DFT results

Formula, Space group, System, Theory, Remark, Result, measured
CuAu-ordered In0.5Ga0.5Sb, -, "neutral In-on-Ga antisite, 32-atom cell, from the pure elements", PBE, doubtful, formation enthalpy 0.05 eV, -
K2AgBiSb2, P-4m2, "neutral Sb vacancy, 24-atom cell, from the pure elements", PW91, doubtful: it includes the strain energy of another functional's geometry, formation enthalpy 0.74 eV, -
(0001)-oriented hexagonal GeO2 surface, -, 7.6 Å film, r2SCAN, -, E_vac − E_VBM 8.60 eV, -
(11-20)-oriented CuPt-ordered InAs0.5Sb0.5 surface, -, 6.7 Å film, MACE-MPA-0 (machine-learned potential), -, γ_surf 0.42 J/m², -
(001)-oriented α-cristobalite SiO2 surface, -, 5.3 Å film, PBE+D3(BJ), -, E_vac − E_VBM 7.90 eV, SiO2 (amorphous): ionisation energy 9.4 eV
L11 PtCu, R-3m, "neutral Pt vacancy defect, 32-atom cell, Pt-rich", PBEsol, doubtful: it includes the strain energy of another functional's geometry, formation enthalpy 2.62 eV, -
InGaZnO4, R3m, "(11-20) surface, 5.0 Å film", PBE0+D4, doubtful: the cell's symmetry or starting geometry may have kept it from a lower structure, E_vac − E_VBM 7.21 eV, -
gamma-AlH3, -, -, PET-OMAD-S (machine-learned potential), -, heat of formation -0.01 eV/atom, "formation enthalpy -7.1 kJ/mol (powder, DSC)"
rhombohedral ordered Ge0.25Si0.75, R3m, -, PET-MAD-S 1.6 (machine-learned potential), -, mean atomic volume 20.8 Å^3/atom, -
trigonal Ga6N5As, P3m1, -, PBEsol, -, unit-cell parameter a 3.271 Å; c 16.69 Å, -
(10-10)-oriented rhombohedral NiAu surface, R-3m, 6.5 Å film, PBE, -, γ_surf 1.01 J/m², -
(110)-oriented CsCl-type RbBr surface, -, 8.6 Å film, HSE06, -, E_vac − E_VBM 5.93 eV, -
(10-10)-oriented wurtzite AlN surface, P6_3mc, 16.3 Å film, optB86b-vdW, -, conduction band minimum below the vacuum level 3.07 eV, AlN (P63mc): electron affinity 1.9 eV
hcp Co, P6_3/mmc, -, RPBE, doubtful, mean Fermi velocity ⟨vF⟩ 3.734 10⁵ m/s, -
hexagonal TaInS2, P-6m2, -, PBE, -, mean atomic volume 21.4 Å^3/atom, -
Zr5Al2C3, R-3m, -, LDA, doubtful: it includes the strain energy of another functional's geometry, heat of formation -0.78 eV/atom, -
CdMnTe2, R3m, -, PBE, not the ground state, unit-cell parameter a 4.601 Å; c 22.30 Å; crystallographic density Dx 5.147 g/cc; mean nearest-neighbour (NN) spacing 2.772 Å; shortest interatomic distance d_min 2.729 Å, -
rhombohedral InSbSeTe2, R3m, "two-dimensional structure, 2 layers", PBE+D3(BJ), doubtful, E_vac − EF 5.40 eV, -
(110)-oriented orthorhombic PbSn surface, Pmma, 11.8 Å film, PET-OMat-S (machine-learned potential), -, γ_surf 0.04 J/m², -
hexagonal WSTe, P6_3mc, "two-dimensional structure, 2 layers", r²SCAN+rVV10, doubtful, conduction band minimum below the vacuum level 3.06 eV, -
Si3CGe2, Cm, "As substituting for Ge (site 4 of 4), 8.33% As", r²SCAN+SOC, -, electronic density of states near the Fermi level (within about 0.4 eV) 0.101 states/eV per atom, -
cubic ordered Ta0.75Nb0.25C, Pm-3m, "Hf-for-Nb substitution, 1 in 4", PBE, -, electronic density of states near the Fermi level (within about 0.4 eV) 0.330 states/eV per atom, -
orthorhombic ordered AlP0.25As0.75, Pmm2, "neutral As-on-P antisite, 32-atom cell, from the pure elements", SCAN, doubtful: it includes the strain energy of another functional's geometry, formation enthalpy 0.27 eV, -
Sn3Ge4Si2C, Cm, -, PBE, -, heat of formation 0.28 eV/atom, -
(110)-oriented vacancy-ordered double perovskite Cs2PbCl6 surface, -, 15.3 Å film, PBE, -, E_vac − E_VBM 7.29 eV, -
monoclinic K2MnTe2, C2/c, "Ag-for-Mn substitution, 1 in 6", PBE, -, total magnetic moment per cell 24 μ_B; maximum spin magnetic moment on a single atom 4.163 μ_B, -
monoclinic SnPtS2Se2, Pm, "two-dimensional structure, 3 layers", r2SCAN, -, calculated band gap 0.74 eV, -
(11-20)-oriented rhombohedral BaSrCuO2Br surface, R3m, 8.2 Å film, revTPSS, -, calculated band gap 1.73 eV, -
monoclinic ordered MoS1.5Se0.5, C2/m, "two-dimensional structure, 2 layers", rev-vdW-DF2, -, cleavage energy 0.38 J/m², -
Nb2WVO8, P2/m, -, RPBE, -, electronic density of states near the Fermi level (within about 0.4 eV) 0.471 states/eV per atom; spin polarization P close to the Fermi level 28.33 %; maximum spin magnetic moment on a single atom 1.403 μ_B, -
orthorhombic CdSn5O6, Pmm2, "two-dimensional structure, 1 layer", LDA, doubtful, conduction band minimum below the vacuum level 3.65 eV, -
monoclinic InSb3Se3Te3, Pm, -, PBE+D3(BJ), -, calculated band gap 0.00 eV, -